We ran r2SCAN+D3(BJ) on alpha-copper indium diselenide and found that its volume is 24.2 Å³ per atom. Experimentally, it has a volume of 24.30 Å³/atom (293 K, diffraction). When the (11-20) surface of ordered In0.5Al0.5P0.5Sb0.5 (P3m1, trigonal) (film 10.6 angstroms in thickness) is calculated with PBEsol, the electron affinity is 4.02 eV. We ran r2SCAN on Sc4Ga2CN (P-3m1, trigonal) and found that its density of states within about 0.4 eV of the Fermi level is 0.415 states/eV per atom. We ran HSE06 on a neutral F-site vacancy (VF) in Li2CrO2F (P-3m1, trigonal) (24 atoms/cell) (remark: not the ground state) and found that its calculated widest gap near the Fermi level is 2.689 eV, its calculated gap between filled and empty levels is 1.017 eV, its net spin moment of the cell is 13 μB and its largest spin moment on one atom is 2.620 μB. We ran HSE06 on Pt4Zn3Ga (Fmmm, orthorhombic) and found that its density of states within about 0.4 eV of the Fermi level is 0.172 states/eV per atom. We ran PET-OMat-S (machine-learned potential) on the (0 0 1) surface of BaTeSe2 (C2/c, monoclinic) (film 3.6 angstroms in thickness) and found that its surface energy is 0.20 J/m². When a neutral Cu-site vacancy (VCu) in Nb2CuSn (P4/mmm, tetragonal) (32-atom cell, μi = μi(pure element)) is calculated with PBEsol+SOC (remark: doubtful: it includes the strain energy of another functional's geometry), the formation energy is 1.75 eV. When the (11-20) surface of NbAuAl (P-6m2) (8.7 Å film) is calculated with PBEsol, the surface energy is 1.81 J/m². When Ta-site Hf (HfTa) in Ta3Ni (Pm-3n, cubic) (1 in every 24 substituted) is calculated with PBEsol, the density of states within about 0.4 eV of the Fermi level is 0.953 states/eV per atom. When Mg2ZrO4 (C2/m) is calculated with rigid-ion Morse (force field), the bulk modulus is 49 GPa. When a (001) slab of Hf2Ta3 (thickness ≈ 9 Å, indexed as {433} in the underlying cubic cell) is calculated with vdW-DF2, the density of states within about 0.2 eV of the Fermi level is 1.165 states/eV per atom. When Gd substituting for Ti in cubic SrTiO3 (Pm-3m) (1 in 8) is calculated with PBEsol, the net spin moment of the cell is 6 μB and the largest spin moment on one atom is 6.334 μB. When Ta2Ni3PdAu2 (C222, orthorhombic) is calculated with PBEsol, the longitudinal speed of sound in a polycrystal is 4.606 km/s, the transverse speed of sound in a polycrystal is 2.133 km/s and the elastic Debye temperature is 295.9 K. When a neutral Te-on-Li antisite (TeLi) (6-fold site) in Li2MnTeO6 (C2, monoclinic) (30 atoms/cell) is calculated with HSE06 (remark: doubtful), the calculated widest gap near the Fermi level is 2.067 eV. When MnFe5Ni (I4mm, tetragonal) is calculated with PBEsol (remark: doubtful), the volume is 10.7 Å³ per atom. When the (100) surface of HfPdGa2 (Pnma) (6.5 Å film) is calculated with r2SCAN, the surface energy is 1.70 J/m². We ran r2SCAN+D3(BJ) on a 2D sheet of neptunium triiodide (NpI3) (Cmcm, orthorhombic) (1 monolayer) and found that its largest spin moment on one atom is 3.867 μB. When the (1 1 0) surface of Cs2NaScH6 (Fm-3m, cubic) (film 9.4 angstroms in thickness) is calculated with HSE06, the calculated band gap is 3.89 eV. When the (1 1 0) surface of InGa2As3 (C222_1, orthorhombic) (film 5.5 angstroms in thickness) is calculated with r2SCAN, the calculated band gap is 1.31 eV. We ran HSE06 on a neutral Pt vacancy in ZrPtGa (P63/mmc) (36-atom cell) and found that its density of states within about 0.4 eV of the Fermi level is 0.467 states/eV per atom. We ran HSE06 on MgWRh2 (P4/mmm) and found that its calculated band gap is 0.00 eV. We ran r2SCAN on Si2CSn (Fmm2, orthorhombic) and found that its formation energy is 0.39 eV per atom. We ran r2SCAN+SOC on Ta-site Zr (ZrTa) (next to 3 Mo and 11 Ta) in Ta6Mo (R-3m, rhombohedral) (1 in every 24 substituted) and found that its density of states within about 0.4 eV of the Fermi level is 1.161 states/eV per atom. We ran r2SCAN+SOC on Sc-site Hf (HfSc) in scandium digermanide (ScGe2) (C2/c, monoclinic) (1 in every 10 substituted) (remark: doubtful: it includes the strain energy of another functional's geometry) and found that its substitution energy is 0.16 eV. We ran r2SCAN+SOC on HoOH (F-43m, cubic) and found that its largest spin moment on one atom is 3.817 μB and its largest orbital moment on one atom, in size is 0.978 μB. We ran HSE06 on the (1 1 0) surface of TiNb (Pm-3m, cubic) (film 9.1 angstroms in thickness) and found that its density of states within about 0.2 eV of the Fermi level is 1.111 states/eV per atom. We ran HISS on the (11-20) surface of LiAgC2 (P-6m2, hexagonal) (film 9.4 angstroms in thickness) and found that its calculated smallest direct gap is 3.215 eV. When a neutral Pd-on-Pt antisite (PdPt) in RhPt3Pd3 (R-3, rhombohedral) (28 atoms/cell) is calculated with r2SCAN, the density of states within about 0.4 eV of the Fermi level is 1.562 states/eV per atom. We ran PBEsol on the (11-20) surface of Co2NiAl3 (P3m1, trigonal) (film 4.0 angstroms in thickness) and found that its magnetic moment is 0.51 μB per atom. When the (1 1 1) surface of Sc6In2O (Fm-3m, cubic) (film 5.1 angstroms in thickness) is calculated with HSE06, the work function is 4.09 eV. We ran HSE06 on the (001) surface of Sc2ZrN3 (Immm) (4.8 Å film) and found that its calculated band gap is 0.00 eV. When Fe-site Si (SiFe) in L10 NiFe (P4/mmm, tetragonal) (1 in every 16 substituted) is calculated with r2SCAN, the density of states within about 0.4 eV of the Fermi level is 0.590 states/eV per atom, the spin polarisation near the Fermi level is -49.23 %, the net spin moment of the cell is 52.95 μB and the largest spin moment on one atom is 2.963 μB.